Calculated properties

[r²SCAN] orthorhombic Ba3SrZr2O8 (Amm2), +3% [001] uniaxial strain: V/N = 16.9 Å³ per atom
[GGA-PBEsol] monoclinic In6P2As3Sb (Cm): V/N = 28.2 Å³ per atom
[PET-OMat-S (machine-learned potential)] tetragonal GaBBi2 (P-4m2), at 4 GPa: V/N = 25.4 Å³ per atom
[PET-OMat-S (machine-learned potential)] tetragonal Bi2O2Se (I4/mmm), +1.5% [001] uniaxial strain: V/N = 19.3 Å³ per atom; vs experimental value: unstrained Bi2O2Se (I4/mmm): volume = 18.49 Å³/atom (diffraction)
[GGA-PBEsol] trigonal TaVCN (P31m), -0.75% [11-20] uniaxial strain: V/N = 9.8 Å³ per atom
[PET-OMat-S (machine-learned potential)] tetragonal Fe5Co2PtNi2 (P4mm): V/N = 11.9 Å³ per atom
[GGA-PBE] cubic V4Co4SnSi3 (P-43m): V/N = 14.0 Å³ per atom
[GGA-PBEsol] orthorhombic NbTaGe2 (Pmm2): V/N = 16.6 Å³ per atom
[LDA] trigonal Cd8S7Se (P3m1), +4.5% [1-100] uniaxial strain: V/N = 24.6 Å³ per atom
[GFN1-xTB (tight binding)] tetragonal Ga4NPAs2 (I-4): V/N = 20.3 Å³ per atom
[r²SCAN] VNi3Si8 (Cmmm): V/N = 13.5 Å³ per atom
[GGA-PBEsol] rhombohedral KCrS2 (R-3m): V/N = 19.7 Å³ per atom; vs experimental value: volume = 19.99 Å³/atom (diffraction)
[CHGNet 0.3.0 (machine-learned potential)] tetragonal PIrO3 (P4mm), at 5 GPa: V/N = 12.4 Å³ per atom
[WC] trigonal Si5C3Ge2 (P3m1): V/N = 13.8 Å³ per atom
[PBE+D3(BJ)] rhombohedral PbGeAs2 (R3m): V/N = 30.0 Å³ per atom
[GGA-PBE] monoclinic Ni3Sn3Sb (Cm): V/N = 18.5 Å³ per atom
[MACE-MPA-0 (machine-learned potential)] trigonal SiGe (P3m1), biaxially strained by -1.5% in the (11-20) plane: V/N = 21.3 Å³ per atom
[GGA-PBEsol] monoclinic Nb6CP5 (P2/m), at 3 GPa: V/N = 14.9 Å³ per atom
[PET-OMat-S (machine-learned potential)] antiferrodistortive SrTiO3: V/N = 12.2 Å³ per atom; vs experimental value: volume = 11.84 Å³/atom (diffraction)
[PET-MAD-S 1.6 (machine-learned potential)] rhombohedral Zr3Mo2N5 (R-3m), biaxially strained by -1% in the (0001) plane: V/N = 11.2 Å³ per atom
[GGA-PBE] tetragonal Rb2ScTa2O8 (P4/mmm): V/N = 16.8 Å³ per atom
[LDA] zinc-blende AlP (F-43m): V/N = 20.2 Å³ per atom
[GGA-PBEsol] MgCuZn2O4 (Cm): V/N = 11.7 Å³ per atom
[SevenNet-l3i5 (machine-learned potential)] tetragonal TaSbO5 (I4mm): V/N = 18.9 Å³ per atom
[GGA-PBEsol] trigonal LaIn2N3 (P-3m1), P-3m1 atomic arrangement with 33% mixed pairs: V/N = 14.2 Å³ per atom
[LDA] tetragonal YSc2AlN4 (P4/mmm): V/N = 11.3 Å³ per atom
[GGA-PBEsol] tetragonal KYPb2O6 (I-42m): V/N = 14.2 Å³ per atom
[GGA-PBEsol] monoclinic MnBi2Se4 (C2/m), biaxially strained by -1% in the (001) plane: V/N = 25.2 Å³ per atom
[GGA-PBE] In2BNAs2 (P3m1), at 4.5 GPa: V/N = 19.8 Å³ per atom
[GFN1-xTB (tight binding)] WMoS4 (R3m), -1.5% uniaxial strain along [1-100] (remark: doubtful: it relaxed to a cell whose proportions differ from the given one's by over 8%): V/N = 17.0 Å³ per atom
[PET-OMAD-S (machine-learned potential)] monoclinic Zr2TaNbSi4 (P2/m), biaxially strained by +1% in the (100) plane: V/N = 17.8 Å³ per atom
[LDA] monoclinic Pt4GeSi3 (Pm), +2% [100] uniaxial strain: V/N = 15.2 Å³ per atom